Simulation summary

We ran rVV10 on GaAgPtRu [No. 216] and found that its volume is 16 Å³/atom.
Experiment gives VB2 (P6/mmm) at ambient pressure a volume of 7.93 Å³/atom (295 K, diffraction). When AlB2-type VB₂ (under 15 GPa) is calculated with LDA, the volume is 7 Å³/atom.
When Mo₃Ti [No. 65] is calculated with PET-OMat-S (machine-learned potential), the volume is 16 Å³/atom.
When TaRhRu2 [P4/mmm] is calculated with PBEsol, the volume is 14 Å³/atom.
We ran LDA on MgPb₂S₂Se [No. 164] and found that its volume is 23 Å³/atom.
We ran PBE on ordered Cd₀.₅Hg₀.₅Se [No. 156] and found that its volume is 30 Å³/atom.
When WMoCV [No. 156] is calculated with PBE, the volume is 13 Å³/atom.
In the lab, unstrained Au2Ba (P6/mmm) shows a volume of 27.44 Å³/atom (diffraction). We ran optB88-vdW on Au₂Ba [No. 191] (-1% isotropic strain within the (101̄0) plane) and found that its volume is 28 Å³/atom.
In experiments on AuMg (Pm-3m), the volume is 17.31 Å³/atom (diffraction). We ran TPSS on B2 AuMg [No. 221] and found that its volume is 18 Å³/atom.
In experiments on PtTe (P63/mmc), the volume is 19.93 Å³/atom (diffraction). When PtTe [No. 194] is calculated with CHGNet 0.3.0 (machine-learned potential), the volume is 22 Å³/atom.
When NbTiCN [No. 109] is calculated with r²SCAN, the volume is 10 Å³/atom.
In experiments on BaF2 (Fm-3m) at ambient pressure, the volume is 19.86 Å³/atom (diffraction). When cubic BaF₂ (under 6 GPa) is calculated with r²SCAN, the volume is 18 Å³/atom.
When AlBP₂ [No. 156] is calculated with PBE, the volume is 16 Å³/atom.
In the lab, unstrained ScN (Fm-3m) shows a volume of 10.94 Å³/atom (diffraction). We ran SevenNet-l3i5 (machine-learned potential) on rock-salt ScN [No. 225] (+1.5% isotropic strain within the (001) plane) and found that its volume is 12 Å³/atom.
When ordered Na₁.₇₅Li₀.₂₅O [No. 215] is calculated with PET-OMAD-S (machine-learned potential), the volume is 13 Å³/atom.
We ran r2SCAN+rVV10 on half-Heusler ZnLiAs [No. 216] (under 12 GPa) and found that its volume is 15 Å³/atom.